Crystal  Space group  System  Functional  Remark  Result  experiment
InAgO  Cmme, no. 67  -  LDA  doubtful: it relaxed to a cell whose proportions differ from the given one's by over 8%  atomic volume 16.9 Å³/atom  -
ordered TiS₁.₅Se₀.₅  -  nanosheet  PBEsol+SOC  -  calculated minimum vertical band gap 0.407 eV  -
Ta₄MoS₁₀  -  nanosheet  GGA-PBEsol  -  density of states within about 0.2 eV of the Fermi energy 0.495 states/eV per atom  -
ordered PtS₀.₅Se₀.₅Te  Pm, no. 6  +2% biaxial strain in the (001) plane  optB88-vdW  -  atomic volume 23.9 Å³/atom  -
CuIn₂GeO₆  P-6m2, no. 187  -2.4% biaxial strain in the (0001) plane  r²SCAN  -  atomic volume 11.5 Å³/atom  -
ScLuO₃  I4/mcm, no. 140  -  SevenNet-0 (machine-learned potential)  -  ΔEf -2.97 eV per atom  -
Na₅LiF₆  C2/m, no. 12  -  PET-MAD-S 1.6 (machine-learned potential)  -  lowest Γ-point phonon frequency excluding acoustic modes (imaginary reported as negative) 47.04 cm-1  -
Ga3Al2P3As2  R3m  +1.5% shear strain between [0001] and [1-100]  GGA-PBEsol  -  ⟨dNN⟩ 2.382 Å; distance from aluminum to the closest atom in its first coordination shell 2.367 Å; first-shell Al bond distance (max.) 2.426 Å  -
Al₇P₃As₄  C2, no. 5  -  GGA-PBE  doubtful  CBM effective mass 0.32 m_0  -
YFe₃  R-3m, no. 166  +1.6% biaxial strain in the (0001) plane  GGA-PBE  -  a-axis length 5.171 Å; unit-cell parameter c 24.02 Å; ρ 6.890 g/cm³; ⟨dNN⟩ 2.586 Å; distance from iron to the closest atom in its first coordination shell 2.446 Å; first-shell Fe bond distance (max.) 2.597 Å  unstrained YFe3 (PuNi3 type, R-3m): a = 5.133, c = 24.6 Å
VWS₂Se₂  -  nanosheet, +4% uniaxial strain in its plane, at right angles to a shortest lattice vector  GGA-PBEsol  doubtful  workfunction 5.79 eV  -
sodium bismuth titanate  Fm-3m, no. 225  -  LDA  -  calculated minimum vertical band gap 1.656 eV  Bi0.5Na0.5TiO3 (rhombohedral perovskite, R3c): band gap = 3.3 eV
4H-SiC  P63mc  -2.4% biaxial strain in the (0001) plane, other dimensions held  GGA-PBEsol  -  lowest Γ-point phonon frequency excluding acoustic modes (imaginary reported as negative) 187.4 cm-1; ε∞ (isotropic average) 7.120  unstrained SiC (4H, P63mc): electronic permittivity = 6.78 (along c)
Si3GeN4SeO  P1  -1.5% biaxial strain in the (100) plane  PBE0@PBE  -  calculated electronic band gap 5.69 eV  -
MoPt2-type VPt2  Immm  -  vdW-DF  -  density of states within about 0.2 eV of the Fermi energy 0.684 states/eV per atom; ⟨vF⟩ 4.688 10⁵ m/s  -
GaSbCl3I3  P3  -  r²SCAN+D3(BJ)  -  hole eff. mass (directional harmonic avg.) 1.107 m_0  -